Simulation summary

ordered Mg<sub>0.2</sub>Zn<sub>0.8</sub>S<sub>0.6</sub>Se<sub>0.4</sub> in R3m (in the CdZn<sub>4</sub>S<sub>3</sub>Se<sub>2</sub> lattice) was studied in r2SCAN, where its calculated E<sub>g</sub>^dir equals 2.052 eV.
Zr2AuC in R-3m was studied in r2SCAN, where its (ρλ)_ab equals 11.00 10⁻¹⁶ Ω m² and its bulk resistivity × MFP, c direction equals 17.86 10⁻¹⁶ Ω m².
Within HSE06, CoAgCuBr<sub>4</sub> in I-4 (uniaxial strain ε = +3% along [110]) is found to have a magnetic moment per atom of 0.43 Bohr magnetons per atom.
Within r2SCAN, ordered Cd<sub>0.5</sub>Hg<sub>0.25</sub>Zn<sub>0.25</sub>S<sub>0.75</sub>Se<sub>0.25</sub> in Pm is found to have a conduction-band effective mass of 0.12 m_e.
Experiment gives AgO (P21/c) a band gap of 1.1 eV (upper end of a quoted experimental range). AgO in P4<sub>2</sub>/mmc was studied in SCAN+rVV10, where its calculated E<sub>gap</sub> equals 0.00 eV.
In3PAsSb in P3m1 was studied in r2SCAN (remark: without LO-TO splitting), where its highest Γ-point phonon frequency equals 305 1/cm.
Within r2SCAN+D3(BJ), MgBa<sub>3</sub>O<sub>4</sub> in Cmmm is found to have a formation energy per atom of -2.58 eV per atom.
Ru<sub>3</sub>ZrSc<sub>2</sub>Si<sub>3</sub> in Amm2 was studied in LAK, where its volume per atom equals 16.0 Å³ per atom.
Within LAK, ordered SrSe<sub>0.5</sub>Te<sub>0.5</sub> in R-3m (in the Ca<sub>2</sub>SeTe lattice) is found to have a calculated E<sub>g</sub>^dir of 2.624 eV.
Within PBEsol, SnIrSr in P4/nmm is found to have a formation energy per atom of -0.48 eV per atom.
SnAgMg in F-43m was studied in HSE06, where its average DOS within approximately ±0.2 eV of the Fermi level equals 0.309 states/eV per atom and its mean carrier speed at the Fermi energy equals 11.44 10⁵ m/s.
ZnAgTi<sub>4</sub> in P4/mmm was studied in WC, where its average DOS within approximately ±0.4 eV of the Fermi level equals 0.837 states/eV per atom.
Within PBEsol, Al<sub>4</sub>Ga<sub>2</sub>PNAs<sub>4</sub> in Cm (sheared by +3% between the [001] and [010] axes) (remark: without LO-TO splitting) is found to have a highest Γ-point phonon frequency of 607 1/cm.
Sr<sub>2</sub>SCl<sub>2</sub> in R-3m was studied in HSE06+D3, where its ρ equals 3.053 g/cm³, its average distance from each atom to its closest neighbor equals 2.910 Å, its a equals 4.332 Å, its length of lattice vector c equals 27.94 Å and its ⟨d⟩ from the Cl site to its 3 NNs equals 2.878 Å.
Within r2SCAN+rVV10, Co<sub>5</sub>IrTa<sub>2</sub> in Amm2 is found to have an average DOS within approximately ±0.2 eV of the Fermi level of 0.745 states/eV per atom.
Within MACE-MPA-0+D3(BJ) (machine-learned potential), FeO<sub>2</sub> in P4<sub>2</sub>nm (under uniaxial strain of +1.6% in the [100] direction, other dimensions fixed) is found to have a frequency of the highest optical mode at Γ in the computed cell of 482.1 1/cm, an E<sub>strain</sub> of 1.069 meV/atom and a uniaxial stress (tension positive) of 2.157 GPa.
Within r2SCAN, Ti3NbPd8 in Immm (remark: doubtful: the cell and its end members may not have kept one structure) is found to have a NbPd<sub>2</sub>–TiPd<sub>2</sub> mixing energy (I4/mmm endmembers as reference) of -8.300 meV/atom.
Cs2ZnF5 in P4/mmm, #123 (+2% (001) biaxial strain) was studied in MS-PBEl (remark: doubtful: the average over energy may be far from the value at the Fermi level itself, and can even change the other way), where its average DOS within approximately ±0.2 eV of the Fermi level equals 0.895 states/eV per atom.
NbZr<sub>3</sub>N<sub>2</sub> in Amm2 was studied in HSE06, where its calculated E<sub>gap</sub> equals 0.00 eV.
Within PBEsol+DMFT, CuPSe in Pmn21 is found to have a largest persistent d-electron local moment in the paramagnet of 0.008 Bohr magnetons, a maximum instantaneous local moment of a d shell of 0.482 Bohr magnetons and a quasiparticle mass enhancement of 1.007.
Within PBEsol, Ca4SOF4 in C2/m is found to have a volume per atom of 15.3 Å³ per atom.
Within PET-OMat-S (machine-learned potential), GaLaInCa in F-43m (remark: without LO-TO splitting) is found to have a highest Γ-point phonon frequency of 155 1/cm.
SnCu<sub>2</sub>AgAu<sub>2</sub> in P-4m2 was studied in LDA (remark: doubtful: it includes the strain energy of another functional's geometry), where its formation energy per atom equals 0.32 eV per atom.
In the lab, WS2 (P63/mmc) shows a band gap of 1.4 eV (2H, bulk, indirect). Within HSE06+D3(BJ), 2H-WS2 in P63/mmc is found to have a calculated E<sub>gap</sub> of 1.54 eV.
Measurements on unstrained CaF2 (fluorite, Fm-3m) find a smallest direct gap of 11.7 eV (single crystal, Γ15-Γ1 interband transition, above exciton peak, reflection spectra). fluorite CaF<sub>2</sub> (uniaxial strain ε = -1.5% along [111]) was studied in HSE06, where its calculated E<sub>g</sub>^dir equals 9.699 eV.
Mo<sub>5</sub>V<sub>3</sub> in P4/mmm was studied in r2SCAN, where its phonon-limited in-plane resistivity ρ<sub>ab</sub> at 300 K equals 5.501 μΩ·cm, its 300 K lattice-scattering resistivity along c equals 6.532 μΩ·cm, its electron-phonon coupling strength λ equals 0.319 and its electron mean free path at 300 K equals 14.20 nm.
Within PBEsol, HfAuCd2 in F-43m (remark: without LO-TO splitting) is found to have a highest Γ-point phonon frequency of 143 1/cm.
Within HSE06, PbGaHf<sub>4</sub> in I422 (in the Hf<sub>4</sub>AlPb lattice) (remark: without LO-TO splitting) is found to have a highest Γ-point phonon frequency of 239 1/cm.
HfZrTiMnAl3 in P3m1 was studied in PBEsol, where its formation energy per atom equals -0.29 eV per atom.
GaW<sub>4</sub>C<sub>2</sub>As in P-6m2 was studied in LDA (remark: doubtful: it includes the strain energy of another functional's geometry), where its formation energy per atom equals 0.08 eV per atom.
In experiments on unstrained TaGaO4 (P2/c), the band gap is 4.61 eV (powder, diffuse reflectance). Within DD-r2SCANH, TaGaO<sub>4</sub> in Cmmm (uniaxial strain ε = +2% along [100]) is found to have a calculated E<sub>gap</sub> of 4.05 eV.
Within SOGGA, CsCl-type InPd (uniaxial strain ε = +0.75% along [111]) is found to have a lowest ω<sub>opt</sub>(Γ) (< 0 if imaginary) of 145.2 1/cm.